compound  symmetry  system  lab value  functional  remark  result
polar orthorhombic (Pca21) HfO2 with La on 6.25% of the cation sites and Ta on 6.25% of the cation sites  -  (001) film at -2% biaxial strain, one quasi-random Hf28La2Ta2O64 cell  -  DFT (PBEsol)  not checked against measurements  a-axis length 5.146 Å; unit-cell dimension along the b axis 4.955 Å; c 5.152 Å
polar orthorhombic ZrO$_2$ whose cation sites are 6.25% La and 3.12% Si, with 1.56% of the O sites vacant to compensate  -  stress-free, one quasi-random Zr29La2SiO63 cell  -  DFT (PBEsol)  not checked against measurements  a-axis length 5.267 Å; unit-cell dimension along the b axis 5.093 Å; c 5.118 Å
polar orthorhombic HfO$_2$ whose cation sites are 6.25% Y and 3.12% Si, with 1.56% of the O sites vacant to compensate  -  stress-free, one quasi-random Hf29Y2SiO63 cell  -  hybrid DFT (HSE06)  not checked against measurements  a-axis length 5.254 Å; unit-cell dimension along the b axis 5.053 Å; c 5.083 Å
wurtzite GaN with Zr on 12.5% of the cation sites and compensating vacancies on 4.17% of the cation sites  -  stress-free, one quasi-random Ga40Zr6N48 cell  -  DFT (PBEsol)  not checked against measurements  a-axis length 3.245 Å; c 5.168 Å
polar orthorhombic HfO$_2$ (No. 29) with 9.38% of the anions replaced by N and 4.69% of the O sites vacant to balance charge  -  stress-free, Hf32O55N6 cell  -  DFT (PBEsol)  not checked against measurements  a-axis length 5.202 Å; unit-cell dimension along the b axis 5.027 Å; c 5.082 Å
(Y + F)-doped rutile TiO$_2$ (16-f.u. cell, 1 Ti replaced with Y, 1 O replaced with F)  -  lowest arrangement found, stress-free, space group Cm, the ideal rutile cell's axes a ≤ b  -  r2SCAN+rVV10  not checked against measurements; the rutile cell can't hold a distortion that may lower it  unit-cell dimension a 4.616 Å; length of lattice vector b 4.616 Å; lattice constant c 2.988 Å; volume per formula unit 31.83 Å^3; maximum lattice angle deviation from 90° 0.1 °
wurtzite AlN alloyed with Mg and Ta at 25% and 12.5% of the cation sites, respectively  -  (0001) film at +2% biaxial strain, one quasi-random Al30Mg12Ta6N48 cell  -  DFT (LDA)  not checked against measurements  a-axis length 3.265 Å; c 4.873 Å
polar orthorhombic HfO$_2$ (space group Pca2_1) with 6.25% of the cations replaced by Al and 6.25% by Ta  -  stress-free, one quasi-random Hf28Al2Ta2O64 cell  -  r2SCAN+rVV10  not checked against measurements  a-axis length 5.233 Å; unit-cell dimension along the b axis 4.979 Å; c 5.021 Å
Ca+Si co-substituted AlN in the zinc blende structure (cation site fractions: Ca 12.5%, Si 12.5%)  -  stress-free, one quasi-random Al36Ca6Si6N48 cell  -  DFT (PBEsol)  not checked against measurements  a-axis length 4.449 Å
LuAgSn  P$\bar{6}$2m  -  a = 7.238, c = 4.425 Å (polycrystal, X-ray diffraction)  DFT (r2SCAN)  -  unit cell dimension a 7.274 Å; lattice constant c 4.423 Å
zinc blende Al0.75Sc0.25N with Zn on 8.33% of the cation sites and O on 8.33% of the anion sites  -  stress-free, one quasi-random Al32Sc12Zn4N44O4 cell  -  r2SCAN+rVV10  not checked against measurements  a-axis length 4.502 Å
polar orthorhombic HfO$_2$ (space group 29) with cation-site Al at 6.25% and compensating O vacancies on 1.56% of the O sublattice  -  (001) film at 0% biaxial strain, one quasi-random Hf30Al2O63 cell  -  DFT (r2SCAN)  not checked against measurements  a-axis length 5.244 Å; unit-cell dimension along the b axis 5.010 Å; c 5.047 Å